Computed values

At the DFT-PBEsol level, Ta8Al in No. 139 shows a density of states within about 0.4 eV of the Fermi level of 0.985 states/eV per atom.
At the DFT-r2SCAN level, a neutral Sc antisite on the Ir site in Sc2Fe3Ir in No. 166 (24-atom supercell) shows a mean outward shift of the defect site's first shell of neighbours of 0.033 Å and a largest shift of a host atom of 0.084 Å.
At the DFT-r2SCAN level, Pt incorporated on the Ir sublattice in Mo2Ir3Rh3 in No. 187 (site fraction 1/9) shows a density of states within about 0.4 eV of the Fermi level of 0.745 states/eV per atom.
At the DFT-PBEsol level, the (11-20) InAuCuBi surface in No. 156 (4.3 Å thick film) shows a surface energy of 0.75 J/m2.
According to HISS, the (001) Mn6FeCo5 surface in No. 71 (11.9 Å thick film) (remark: doubtful: it includes the strain energy of another functional's geometry) has a surface energy of 1.05 J/m2.
According to PET-OMat-S (machine-learned potential), CoCu4 in No. 166 has an elastic constant C44 of 47.07 GPa, a Poisson's ratio (Hill average) of 0.334, a longitudinal speed of sound in a polycrystal of 5.031 km/s, a transverse speed of sound in a polycrystal of 2.514 km/s and an elastic Debye temperature of 371.0 K.
At the mBEEF level, a neutral vacancy on the Au sublattice (6-fold site) in La3Au8In3 in No. 12 (relative to the pure elements, supercell of 28 atoms) (remark: doubtful: it includes the strain energy of another functional's geometry) shows a defect formation energy of 1.33 eV.
According to DFT-HSE06, the (001) TaCuGe surface in No. 62 (7.4 Å thick film) has a computed band gap of 0.00 eV.
At the HISS level, MgNi in No. 194 shows a density of states within about 0.4 eV of the Fermi level of 0.411 states/eV per atom.
According to SCAN+rVV10, the (001) ordered Zr0.5Ti0.5N surface in No. 141 (6.6 Å thick film) (remark: doubtful: it includes the strain energy of another functional's geometry) has a surface energy of 1.70 J/m2.
At the DFT (LDA) level, the (100) MgAg2SiS4 surface in No. 121 (11.0 Å thick film) (remark: doubtful: it includes the strain energy of another functional's geometry) shows a surface energy of 0.87 J/m2.
According to rVV10, a neutral Se vacancy (site 1 of 3) in HfPt4S4Se6 in C2/m (30-atom cell) has a density of states within about 0.4 eV of the Fermi level of 0.251 states/eV per atom.
According to DFT-r2SCAN, the (100) surface of VCuAl in P4/nmm (7.6 Å film) has a surface energy of 2.19 J/m2.
At the r2SCAN+D3(BJ) level, a sheet of PdSe6I2 shows an electron affinity of 4.51 eV.
At the r2SCAN+D4 level, a neutral vacancy on the Br sublattice in BaClBr in No. 62 (24-atom supercell) shows a net spin moment of the cell of 1 μB and a largest spin moment on one atom of 0.046 μB.
According to DFT-HSE06, CeCoC2 in No. 9 (remark: doubtful: it includes the strain energy of another functional's geometry) has an energy of formation of -0.27 eV/atom.
At the PET-OMat-S (machine-learned potential) level, HfZrCoAs in No. 11 shows a volume of 17.5 Å³/atom.
According to DFT-PBEsol, Se substituting for O (site 7 of 7) in Eu2CoS2Te2O14 in P-1 (1 in 28) has a substitution energy of 3.92 eV.
According to DFT-r2SCAN, the (110) ordered Hf2.5Ti0.5Rh2 surface in No. 123 (9.2 Å thick film) has a mean distance to the nearest neighbour of 2.710 Å, a distance between the film's outermost nuclei of 7.068 Å and a shortest distance between two atoms of 2.598 Å.
At the HSE12 level, the (110) TaNbCo surface in No. 69 (6.4 Å thick film) shows a density of states within about 0.2 eV of the Fermi level of 0.565 states/eV per atom.
According to PET-OMat-S (machine-learned potential), a neutral Pd antisite on the Ga site in ZrPd6Ga in No. 123 (relative to the pure elements, supercell of 32 atoms) has a defect formation energy of 1.92 eV.
At the DFT-PBEsol level, Ca incorporated on the Sn sublattice in stannic sulfide (SnS2) in No. 141 (site fraction 1/8) shows a substitution energy of -0.42 eV.
At the HSE06+D3(BJ) level, RhNi3Se8 in No. 164 shows a density of states within about 0.4 eV of the Fermi level of 0.216 states/eV per atom.
At the DFT-HSE06 level, the (100) MgTl2Cl4 surface in No. 12 (11.6 Å thick film) shows a mean distance to the nearest neighbour of 2.661 Å, a distance between the film's outermost nuclei of 9.477 Å and a shortest distance between two atoms of 2.466 Å.
At the PET-MAD-S 1.6 (machine-learned potential) level, Hf incorporated on the Y sublattice (next to 12 Y) in CaY3 in No. 187 (site fraction 1/27) shows a substitution energy of 0.56 eV.
At the HISS level, the (11-20) IrCo surface in No. 187 (4.0 Å thick film) shows a net moment of 1.37 μB/atom.
According to DFT (LDA), Sn2S2SeTe in Pm has a density of states within about 0.4 eV of the Fermi level of 0.187 states/eV per atom.
At the DFT-r2SCAN level, Ag4Cu2AsPSe8 in No. 5 shows an energy of formation of -0.15 eV/atom.
According to DFT-r2SCAN, the (100) VPtB surface in No. 63 (9.3 Å thick film) has a surface energy of 2.93 J/m2.
According to optB88-vdW, double perovskite NaLa2RuO6 (remark: not the ground state) has a largest spin moment on one atom of 1.848 μB. Experiment gives it an ordered moment of 1.87 μB (monoclinic double perovskite, for Ru, 4 K, neutron powder diffraction).
At the r2SCAN+D3(BJ) level, Ga incorporated on the Sn sublattice in HfZr2SnSe8 in No. 164 (site fraction 1/4) shows a lattice constant a of 3.774 Å, a lattice constant c of 24.64 Å, a mean distance from the doped site to its 6 nearest neighbours of 2.625 Å and a change in volume per atom of -1.294 %.
According to DFT-PBEsol, the (100) surface of Ni3B in Cmcm (6.8 Å film) has a surface energy of 2.94 J/m2.